Calculated properties

| Formula | Space group | System | Functional | Remark | Result | expt. |
|---|---|---|---|---|---|---|
| tetragonal GaAl2N3 | I-4m2 | +1.6% strain applied along the [100] axis | GLLB-SC | - | calculated energy gap 4.96 eV | GaAl2N3 (alloy, P63mc): band gap 4.87 eV (film, optical transmittance and reflectance) |
| Ta2Li | P21/m | - | PBEsol | without LO-TO splitting | top zone-centre optical mode 390 cm-1 | - |
| A15-type V3Ge | - | -0.5% strain applied along the [001] axis | r²SCAN | - | average volume per atom 13.3 Å³/atom | unstrained V3Ge (Pm-3n): volume 13.65 Å³/atom (diffraction) |
| monoclinic Ba2Bi2O2Te3 | C2/m | - | MACE-MPA-0 (machine-learned potential) | - | B0 28 GPa | - |
| tetragonal Ta2Pd | I4/mcm | - | PBEsol | - | heat of formation -0.11 eV/atom | - |
| tetragonal ZrRh2Ag | P4/mmm | - | PET-OMat-S (machine-learned potential) | - | average volume per atom 16.3 Å³/atom | - |
| tetragonal Mg2CdZnO4 | P-4m2 | 4 GPa | vdW-DF3-opt2 | - | average volume per atom 12.6 Å³/atom | - |
| rhombohedral CdGaSbSe | R3m | - | MS-PBEl | - | average volume per atom 29.3 Å³/atom | - |
| hexagonal Y3AuAl3Ge2 | P-62m | - | HSE06 | - | heat of formation -0.81 eV/atom | - |
| monoclinic Pb3S2Br2 | C2/m | - | PBEsol | doubtful | ε(0) 35.7 | - |
| tetragonal K2CdSnS4 | I-42m | 6 GPa | DSH | - | calculated energy gap 4.07 eV | K2CdSnS4 (monoclinic) at ambient pressure: band gap 2.2 eV |
| tetragonal MgPtPd2 | P4/mmm | - | PBEsol | - | heat of formation -0.49 eV/atom | - |
| Tl2MgSiS4 | I-42m | - | HSE06 | - | calculated energy gap 1.46 eV | - |
| trigonal W3TiV2C6 | P3m1 | - | r2SCAN+SOC | - | heat of formation -0.25 eV/atom | - |
| ScTiRh | P4/nmm | on the lattice of ScTiCu | LDA | - | calculated energy gap 0.00 eV | - |
| trigonal CsLaMo2O8 | P-3m1 | - | MACE-MPA-0 (machine-learned potential) | - | G_VRH 13.20 GPa; polycrystalline Young's modulus (Hill) 32.95 GPa; C11 50.91 GPa; C12 20.57 GPa; C13 11.98 GPa; C33 23.64 GPa | - |